Computed values

At the r2SCAN-L level, Mo6IrPt (#200) shows a V/N of 16 Å^3/atom.
At the r2SCAN level, BaPtNi (#74) shows a density of electronic states g(E) within roughly 0.4 eV on either side of the Fermi level of 0.525 states/eV per atom and a highest Γ-point phonon frequency of the simulation cell of 158.7 cm⁻¹.
According to LDA, La4Au3Li (#123) has a density of electronic states g(E) within roughly 0.2 eV on either side of the Fermi level of 0.978 states/eV per atom.
According to r2SCAN, ScIr2Ga2 (#139) has a V/N of 17 Å^3/atom.
At the HSE06+D3(BJ) level, ZrMo2O8 (C2/m) shows an enthalpy of formation of -2.3 eV per atom.
At the PBEsol level, CuZr2 (#12) (at 2.5 GPa) shows a min. optical phonon freq. at Γ (imag. as negative) of 93.83 cm⁻¹.
According to r2SCAN, Cs2ZrBr5I (#107) ((100) plane strained biaxially by -1.6%) has a computed minimum direct band gap of 2.622 eV.
According to r2SCAN, ScGaO3 (#155) has a min. optical phonon freq. at Γ (imag. as negative) of 174.7 cm⁻¹, a direction-averaged lattice contribution to the thermal conductivity at 300 K of 7.853 W/(m·K), a lattice thermal conductivity κ_⊥ (normal to c) at 300 K of 7.996 W/(m·K), a c-axis lattice thermal conductivity at 300 K of 7.565 W/(m·K) and an average κ_L at 300 K (isotopically pure) of 7.875 W/(m·K).
At the EAM (force field) level, Pt5Ag3 (#65) shows a bulk elastic modulus of 224 GPa.
At the r2SCAN-L level, Cu3AsSe4 (#215) shows a V/N of 22 Å^3/atom.
At the r2SCAN+rVV10 level, ScPdCu (#63) shows a V/N of 16 Å^3/atom.
When MgSnO3 (phase not stated) is measured, the optical gap is 3.38 eV (film, direct allowed, spray-deposited from 1:1 Mg:Sn solution, annealed at 500 C, Tauc plot). According to SOGGA11-X, LiNbO3-type MgSnO3 has a computed energy gap of 6.2 eV.
According to TASK, YInP2O8 (#119) has a computed energy gap of 5.1 eV.
At the HSE06 level, Nb2In (#139) shows a density of electronic states g(E) within roughly 0.2 eV on either side of the Fermi level of 0.500 states/eV per atom, a ⟨v_F⟩ of 5.189 10⁵ m/s, a G_H of 81.01 GPa, an E_Hill of 204.7 GPa, an elastic tensor component C11 of 229.0 GPa and an elastic tensor component C12 of 138.0 GPa.
According to r2SCAN+rVV10, V5Fe (#65) has a density of electronic states g(E) within roughly 0.2 eV on either side of the Fermi level of 0.965 states/eV per atom.
According to HISS, Sc5Al2N7 (#166) has a computed energy gap of 1.9 eV.
According to r2SCAN, TiIr3 (#221) (in the TiNi3 lattice) (remark: without LO-TO splitting) has a highest-frequency Γ mode without LO–TO splitting of 364 cm⁻¹.
According to mTASK, SnZrSi2O7 (#5) (remark: doubtful) has a harmonic mean of the directional hole effective masses of 1.888 m0.
At the BLYP level, MoPt2-type WPt2 (uniaxially strained by -2.25% along [100]) shows a min. optical phonon freq. at Γ (imag. as negative) of 92.51 cm⁻¹.
At the MS2 level, AgAlTe2 (#115) (remark: doubtful: it includes the strain energy of another functional's geometry) shows an enthalpy of formation of -0.3 eV per atom.
At the r2SCAN level, LiScSn2O6 (#146) shows a ⟨ε_∞⟩ of 4.042, a long-wavelength refractive index n_∞ averaged over polarisation directions of 2.010 and a birefringence (n_e − n_o) of -0.037.
According to PBEsol, Cu2NiSiO4 (#10) has a min. optical phonon freq. at Γ (imag. as negative) of 84.90 cm⁻¹.
According to r2SCAN, CsKAu2F8 (#44) (in the CsRbAu2F8 lattice) has a computed minimum direct band gap of 3.010 eV.
At the PBEsol level, Zr2Si (#140) shows a density of electronic states g(E) within roughly 0.2 eV on either side of the Fermi level of 0.544 states/eV per atom, a G_H of 93.41 GPa, an E_Hill of 227.5 GPa, an elastic tensor component C11 of 233.9 GPa, an elastic tensor component C12 of 78.42 GPa and an elastic tensor component C13 of 83.21 GPa.
At the r2SCAN level, CeOBr (#129) shows a V/N of 22 Å^3/atom.
According to WC, Nb3Ru (P4/mmm) has a V/N of 16 Å^3/atom.
At the optB88-vdW level, YAsO2F2 (#115) shows a computed minimum direct band gap of 2.208 eV.
At the CAM-B3LYP level, Cs2SrMgBr6 (#225) shows a V/N of 37 Å^3/atom.
At the PET-OMat-S (machine-learned potential) level, TiRh2Cu (#123) shows an elastic tensor component C44 of 112.8 GPa, an isotropic Poisson ratio (VRH) of 0.327, a longitudinal sound speed in the polycrystalline material of 5.510 km/s, a shear sound speed (polycrystalline) of 2.792 km/s and a Debye temperature (elastic) of 388.8 K.
At the HSE06+D3(BJ) level, ZrSn2S2Se4 (#156) shows a computed energy gap of 1.1 eV.
At the HSE06 level, LaRuZnB2 (#119) shows a V/N of 15 Å^3/atom.
As measured, unstrained Y2In (P63/mmc) has a volume of 28.26 Å³/atom (diffraction). At the PET-OMat-S (machine-learned potential) level, Y2In (#194) (uniaxially strained by +1.2% along [1-100]) shows a V/N of 28 Å^3/atom.